Computed values

crystal, space group, case, functional, remark, result, experiment
tetragonal NaGaTe2, "P-4m2, No. 115", -1% (001) biaxial strain, DFT-LDA, doubtful: the gap is so narrow that the bands may be crossed or inverted, calculated band gap 0.11 eV, -
cubic Si3N4, -, +1.5% (111) biaxial strain, HSE06+BSE, -, reflectance at 589 nm 15.60 %; refractive index at 589 nm 2.306, "unstrained Si3N4 (amorphous): refractive index = 2 (at 1060 nm, 298 K)"
orthorhombic ordered Mg0.5Cd0.5Se, "Amm2, No. 38", -, r²SCAN+D3(BJ), -, calculated band gap 1.89 eV, -
In3GaPAs3, Cm, +1% biaxial strain in the (001) plane, SevenNet-0 (machine-learned potential), -, volume 27.5 Å³ per atom, -
trigonal Mg2Sc2S3Te2, "P-3m1, No. 164", -, BEEF-vdW, -, hole mass (harmonic mean over directions) 4.025 m_e, -
cubic Zr6CuSn, "Pm-3, No. 200", +1% [111] uniaxial strain, DFT (PBEsol), -, "density of states within about 0.2 eV of the Fermi level 0.687 states/eV per atom; energy relative to the unstrained cell 0.661 meV/atom; uniaxial stress, positive in tension 1.203 GPa", -
monoclinic CrRu2Ir6, "C2/m, No. 12", +1.6% (001) biaxial strain, MACE-MPA-0 (machine-learned potential), -, "energy relative to the unstrained cell 15.88 meV/atom; mean in-plane stress, positive in tension 10.81 GPa", -
CaAg6Ge2, P4/mmm, -, DFT (PBEsol), -, density of states within about 0.2 eV of the Fermi level 0.278 states/eV per atom, -
Ba3As2Bi, P-62m, -, DFT (PBEsol), -, volume 37.9 Å³ per atom, -
cubic BeHg3S4, "P-43m, No. 215", -, TPSSh, -, calculated band gap 1.08 eV, -
cubic CaLa2O4, "Fd-3m, No. 227", keeping the CaLu2O4 lattice, MN15, -, calculated band gap 6.61 eV, -
orthorhombic Ir2NiCuAl6, "Amm2, No. 38", -, mBEEF, -, calculated band gap 0.00 eV, -
YZnSn2, P4/nmm, +3.6% uniaxial strain along [100], DFT-LDA, -, density of states within about 0.2 eV of the Fermi level 0.422 states/eV per atom, -
orthorhombic OsTl2, "Fddd, No. 70", -, PET-OMAD-S (machine-learned potential), doubtful, formation energy 0.89 eV per atom, -
monoclinic Sc3CoRh2Pt6, "C2/m, No. 12", -2.4% (001) biaxial strain, r2SCAN meta-GGA, -, longest distance from Rh to its first shell of neighbours 2.855 Å; strain normal to the (001) plane 1.555 %, -
IrRh2Co2Ni3, Fmmm, -, PBEsol+DMFT, -, largest lasting moment of a d shell in the paramagnet 0.937 μB; largest instantaneous moment of a d shell 1.672 μB; mass enhancement of the quasiparticles 1.997, -
hexagonal BaHSI, "P63mc, No. 186", -, PBEsol+D3(BJ), doubtful, electron effective mass 0.75 electron masses, -
tetragonal Na2AlBO4, "I-4, No. 82", -, PBEsol+D3, -, volume 10.2 Å³ per atom, -
monoclinic Ca2Ag2Bi2Se3S3, "Pm, No. 6", keeping the Sr2Ag2Bi2Se3S3 lattice, DFT (PBEsol), doubtful, hole mass (harmonic mean over directions) 1.232 m_e, -
orthorhombic Al2InAs3, "Cmc21, No. 36", +1.5% [001] uniaxial strain, HSE06 hybrid DFT, -, "calculated smallest direct gap 1.849 eV; energy relative to the unstrained cell 2.226 meV/atom; uniaxial stress, positive in tension 1.933 GPa", -
monoclinic Mg3LuSc2N3O3, "C2/m, No. 12", -, r2SCAN meta-GGA, -, electron effective mass 0.26 electron masses, -
monoclinic Sc5Pb4, "C2/m, No. 12", -, PET-MAD-S 1.6 (machine-learned potential), -, volume 24.2 Å³ per atom, -
Ba2LaNbO6, C2/m, +3% uniaxial strain along [010], r2SCAN meta-GGA, -, volume 16.4 Å³ per atom, "unstrained Ba2LaNbO6 (C2/m): volume = 15.61 Å³/atom (300 K, diffraction)"
orthorhombic Ta2RuPt, "Cmmm, No. 65", -, r2SCAN meta-GGA, -, volume 16.0 Å³ per atom, -